Computed values

When HfAu<sub>2</sub>Sn (space group Fm-3m) is calculated with MS2, the calculated electronic band gap is 0.00 eV. When NaZn<sub>3</sub> (space group Pm-3m) is calculated with DFT (r2SCAN) (remark: without LO-TO splitting), the ω<sub>max</sub>(Γ) is 243 cm^-1. When K<sub>3</sub>OI (space group Pm-3m) (at 6 GPa) is calculated with PET-OMAD-S (machine-learned potential), the lattice thermal conductivity (κ<sub>xx</sub> + κ<sub>yy</sub> + κ<sub>zz</sub>)/3 at 300 K is 1.669 W m-1 K-1 and the isotopically pure lattice thermal conductivity κ<sub>pure</sub> at 300 K, averaged over x, y and z is 1.675 W m-1 K-1. When ordered K<sub>0.5</sub>Na<sub>0.5</sub> (space group Pm-3m) is calculated with DFT (PBE), the polycrystalline shear wave velocity is 1.466 km/s and the Debye characteristic temperature from elastic data is 129.4 K. When W<sub>2</sub>Ta (space group I4/mmm) is calculated with DFT (PBEsol), the mean atomic volume is 16.2 Å³/atom. We ran CHGNet 0.3.0 (machine-learned potential) on zinc monoxide (ZnO) and found that its mean atomic volume is 12.4 Å³/atom. In experiments on it, the volume is 11.80 Å³/atom (diffraction). We ran DFT (PBEsol) on TaVC (space group P3m1) and found that its formation enthalpy is -0.55 eV/atom. When SrCd<sub>2</sub>P<sub>2</sub> (space group P-3m1) (constrained to the CaCd<sub>2</sub>P<sub>2</sub> lattice) is calculated with DFT (PBEsol), the ⟨d<sub>NN</sub>⟩ is 2.666 Å and the average nearest-neighbor distance at the 6-coordinate Sr site is 2.996 Å.